GGA-PBEsol gives Cd2Pb2S3Te (#8) (remark: doubtful: this method may have relaxed the cell to another structure than the given one; without LO-TO splitting) a top optical phonon of 228 cm⁻¹.
HSE predicts that wurtzite ZnTe ((10-10) biaxial strain, ε = +1.5%) has a calculated smallest direct gap of 2.057 eV. In the lab, ZnTe (P63mc) shows a band gap of 2.3 eV (nanostructure, micro-photoluminescence of single nanowires at room temperature).
r²SCAN gives RuSc2Mg3 (#123) a resistivity times mean free path, ρλ (along c) of 12.34 10⁻¹⁶ Ω m².
HSE gives CuPO2 (I-42d) (remark: doubtful: it relaxed to a cell whose proportions differ from the given one's by over 8%) a lowest optical phonon at the zone centre (negative if imaginary) of -781.7 cm⁻¹.
LDA gives V2SiMoC4 (#156) a density of states within about 0.2 eV of the Fermi level of 0.520 states/eV per atom.
PET-MAD-S 1.6 (machine-learned potential) predicts that W2N (#194) ((10-10) biaxial strain, ε = +1.5%) has a volume of 12.3 Å³ per atom.
HSE predicts that wurtzite GaN (P63mc) (+4.5% shear strain between [1-100] and [11-20]) has a calculated smallest direct gap of 3.061 eV, an energy relative to the unstrained cell of 8.388 meV/atom and a shear stress of 5.255 GPa. As measured, unstrained GaN (2H, P63mc) has a band gap of 3.39 eV (300 K).
optB88-vdW gives cubic WCaBa2O6 a volume of 15.1 Å³ per atom. When WCaBa2O6 (I4/m) is measured, the volume is 14.81 Å³/atom (diffraction).
HSE gives Zn4S2SeTe (#121) an energy of formation of -0.80 eV per atom.
AM05 predicts that CrNbC2 (#123) has a density of states within about 0.4 eV of the Fermi level of 0.633 states/eV per atom, a spin polarisation near the Fermi level of 40.37 % and a largest spin moment on one atom of 1.685 μB.
HSE predicts that InHg2CuSe4 (#82) has a mean electron mass of 0.03 electron masses.
GGA-PBEsol gives InCuZnMgS4 (#82) a lowest optical phonon at the zone centre (negative if imaginary) of 82.97 cm⁻¹.
r²SCAN gives TiMoN2 (P-6) an energy of formation of -1.17 eV per atom.
EAM (force field) gives AlNiPt2Co2 (#99) (remark: doubtful: it relaxed to a cell whose proportions differ from the given one's by over 8%; without LO-TO splitting) a top optical phonon of 289 cm⁻¹.
LDA gives SbTe3Se2 (#6) an energy of formation of -0.05 eV per atom.
r²SCAN predicts that Cu3Ge (Pm-3m) has an energy of formation of 0.03 eV per atom.
r²SCAN gives Al5GaN5P (#156) ((0001) biaxial strain, ε = +2%) a volume of 12.1 Å³ per atom.
GGA-PBEsol predicts that Ti5TaC4Si2 (#156) has a calculated band gap of 0.00 eV.
GAM gives BaSrPd2Ag (C2) a density of states within about 0.4 eV of the Fermi level of 0.445 states/eV per atom and an energy of mixing from Sr2Pd2Ag and Ba2Pd2Ag in the Immm structure of 4.110 meV/atom.
AM05 gives Ti3Si (#63) a density of states within about 0.2 eV of the Fermi level of 0.924 states/eV per atom.
GGA-PBEsol gives Sn5Si (P-62m) a Drude plasma energy (in the basal plane) of 10.17 eV, a resistivity times mean free path, ρλ (mean over directions) of 6.665 10⁻¹⁶ Ω m², a resistivity times mean free path, ρλ (in the basal plane) of 6.766 10⁻¹⁶ Ω m² and a resistivity times mean free path, ρλ (along c) of 6.470 10⁻¹⁶ Ω m².
r²SCAN predicts that Pt2Os (#164) has a volume of 14.8 Å³ per atom.
OFR2 predicts that Zn3MnZr2 (#166) has a net moment of 0.00 μB per atom.
MS1 predicts that WIn2AsO8 (Cmmm) (on the lattice of WIn2SbO8) has a density of states within about 0.4 eV of the Fermi level of 0.102 states/eV per atom.